PtCuAl4 [P4/mmm], at 4 GPa | PBE | volume: 16.6 Å³/atom
monoclinic Ag2H2PCl [#6], biaxially strained by -0.5% in the (100) plane | PBE+D3(BJ) | volume: 17.3 Å³/atom
trigonal WTaSe3Te [#156], biaxially strained by -2.4% in the (0001) plane | rev-vdW-DF2 | volume: 21.6 Å³/atom
tetragonal Sr3AlNbO7 [#107], biaxially strained by +0.5% in the (001) plane | PBEsol | volume: 13.1 Å³/atom
monoclinic TaNbP2 [#8] | PBE | volume: 16.0 Å³/atom
Ge5S2Se3 [Immm], at 0.5 GPa | MACE-MPA-0 (machine-learned potential) | volume: 21.6 Å³/atom
rhombohedral MoCo [#166], biaxially strained by +1.5% in the (0001) plane | PET-OMat-S (machine-learned potential) | volume: 13.5 Å³/atom
orthorhombic Mn2GaAl [#47], AFM, alternating (001) planes | RPBE | volume: 14.1 Å³/atom
rock-salt GaAs [Fm-3m] | r2SCAN | volume: 19.0 Å³/atom [experiment: GaAs (F-43m): volume = 22.59 Å³/atom (diffraction)]
MgS [P63mc], -0.5% uniaxial strain along [1-100] | PBEsol+D3 | volume: 22.5 Å³/atom [experiment: unstrained MgS (Fm-3m): volume = 17.61 Å³/atom (diffraction)]
orthorhombic Mn2FeCo [#47], biaxially strained by +0.5% in the (001) plane | LDA | volume: 10.5 Å³/atom
TiW6 [Fmmm] | PBE | volume: 16.2 Å³/atom
gamma-CuI | GFN1-xTB (tight binding) | volume: 29.7 Å³/atom [experiment: volume = 27.74 Å³/atom (diffraction)]
orthorhombic ZrTaNb2N4 [#25] | r2SCAN | volume: 11.0 Å³/atom
trigonal TiMoS2Se2 [#156], uniaxial [11-20] strain of +1% | PBE+D3(BJ) | volume: 19.1 Å³/atom
trigonal Mo2SSe3 [#156], uniaxial [0001] strain of +2.4% | GFN1-xTB (tight binding) (remark: doubtful: it relaxed to a cell whose proportions differ from the given one's by over 8%) | volume: 20.0 Å³/atom
tetragonal CaHfCd2Sn4 [#123] | PBEsol | volume: 23.2 Å³/atom
orthorhombic Ta3Nb3Sn2 [#25], uniaxial [100] strain of -1% | PET-OMat-S (machine-learned potential) | volume: 18.9 Å³/atom
monoclinic In6P5Sb [#8], uniaxial [100] strain of -0.5% | GFN1-xTB (tight binding) | volume: 27.6 Å³/atom
orthorhombic CsLuTi2O6 [#38], pressurized to 4.5 GPa | r2SCAN | volume: 12.2 Å³/atom
Ru2IrNiSi8 [R3m], at 10 GPa | PBE | volume: 14.0 Å³/atom
tetragonal Hf2N [#136] | r2SCAN | volume: 15.3 Å³/atom
WMo3S6Se2 [P-6m2], +0.75% uniaxial strain along [11-20] | GFN1-xTB (tight binding) | volume: 18.1 Å³/atom
orthorhombic Sn2GeSiO8 [#35], uniaxial [001] strain of -4.5% | PBEsol | volume: 10.2 Å³/atom